Relaxed structures from a DFT study of interstitial N in SnO2 (P42/mnm)

They can include metastable forms and reference structures, such as a clean host or a free molecule. Learned potentials proposed many of the starting structures, and made any amorphous part.

A periodic cell (NO48Sn24, atomic moments summing to 0.7 μB), relaxed in r2SCAN with forces of up to 0.19 eV/Å left:
73
Lattice="9.5187 0 0 0 9.5187 0 0 0 9.6027" pbc="T T T"
O 6.23 1.388 0.021
O 8.018 3.302 0.018
O 1.44 6.189 0
O 8.025 8.057 0.003
N 3.579 0.988 1.251
O 8.624 0.933 1.594
Sn 7.119 2.337 1.641
Sn 2.172 2.465 1.558
O 5.669 3.807 1.609
O 0.801 3.875 1.587
O 3.856 5.699 1.591
O 8.592 5.714 1.605
Sn 2.381 7.136 1.587
Sn 7.119 7.105 1.601
O 5.654 8.547 1.596
O 0.921 8.588 1.591
O 4.434 1.429 2.178
O 1.441 1.435 3.193
O 8.037 3.343 3.209
O 3.125 3.431 3.172
Sn 4.724 4.731 3.197
Sn 9.503 4.783 3.217
O 1.473 6.211 3.192
O 6.202 6.195 3.215
O 3.336 8.099 3.176
O 8.015 8.068 3.211
Sn 9.494 9.505 3.206
O 6.502 1.262 3.314
Sn 4.96 9.38 3.326
O 3.886 0.909 4.789
O 8.677 0.945 4.843
Sn 2.392 2.353 4.772
Sn 7.197 2.382 4.84
O 0.889 3.791 4.794
O 5.644 3.761 4.776
O 3.864 5.699 4.804
O 8.618 5.679 4.815
Sn 2.408 7.146 4.782
Sn 7.165 7.08 4.823
O 0.92 8.556 4.782
O 5.695 8.485 4.933
Sn 4.725 0.025 6.416
O 1.49 1.419 6.387
O 6.227 1.435 6.414
O 3.284 3.3 6.379
O 8.045 3.324 6.44
Sn 0.024 4.734 6.396
Sn 4.764 4.72 6.391
O 6.254 6.131 6.409
O 1.469 6.192 6.37
O 8.082 8.03 6.404
O 3.278 8.074 6.404
Sn 0.027 9.486 6.405
O 3.837 0.93 7.996
O 8.566 0.882 7.979
Sn 7.13 2.347 8.026
Sn 2.365 2.378 7.985
O 0.91 3.841 7.998
O 5.648 3.776 8.011
O 3.849 5.671 7.977
O 8.604 5.693 7.978
Sn 2.364 7.091 7.985
Sn 7.142 7.11 7.993
O 5.679 8.545 7.957
O 0.92 8.56 8.01
O 1.304 1.525 9.519
Sn 4.788 9.42 9.539
O 3.215 3.37 9.586
Sn 4.74 4.736 9.594
Sn 9.458 4.776 9.576
O 6.215 6.18 9.592
O 3.311 7.993 9.566
Sn 9.491 9.5 9.588
